First-principles data

PET-OMat-S (machine-learned potential) run on B2 TiRu, 4.5 GPa (remark: without LO-TO splitting) finished: highest phonon wavenumber at q = 0 (without LO–TO splitting) = 226 1/cm
DFT (PBEsol) run on ordered Ge0.75Si0.25 in P-6m2 (remark: without LO-TO splitting) finished: highest phonon wavenumber at q = 0 (without LO–TO splitting) = 453 1/cm
GFN1-xTB (tight binding) run on PbSi5Ge6 in C2 (remark: without LO-TO splitting) finished: highest phonon wavenumber at q = 0 (without LO–TO splitting) = 326 1/cm
DFT (PBEsol) run on Ga6S7 in P21/m (remark: without LO-TO splitting) finished: highest phonon wavenumber at q = 0 (without LO–TO splitting) = 351 1/cm
MACE-MPA-0 (machine-learned potential) run on Ba2SrHf3O9 in P-3m1 (remark: without LO-TO splitting) finished: highest phonon wavenumber at q = 0 (without LO–TO splitting) = 770 1/cm
DFT (PBE) run on TaMoSe4, 2D sheet, -1.5% in-plane uniaxial strain perpendicular to the shortest lattice vector (remark: without LO-TO splitting) finished: highest phonon wavenumber at q = 0 (without LO–TO splitting) = 307 1/cm
EAM (force field) run on CoAu2Cu in C2/m (remark: without LO-TO splitting) finished: highest phonon wavenumber at q = 0 (without LO–TO splitting) = 208 1/cm
rev-vdW-DF2 run on 2H-MoTe2, +4.5% (0001) biaxial strain (remark: without LO-TO splitting) finished: highest phonon wavenumber at q = 0 (without LO–TO splitting) = 275 1/cm; vs observed: unstrained MoTe2 (P63/mmc): highest zone-centre phonon = 290 cm⁻¹ (micro-Raman)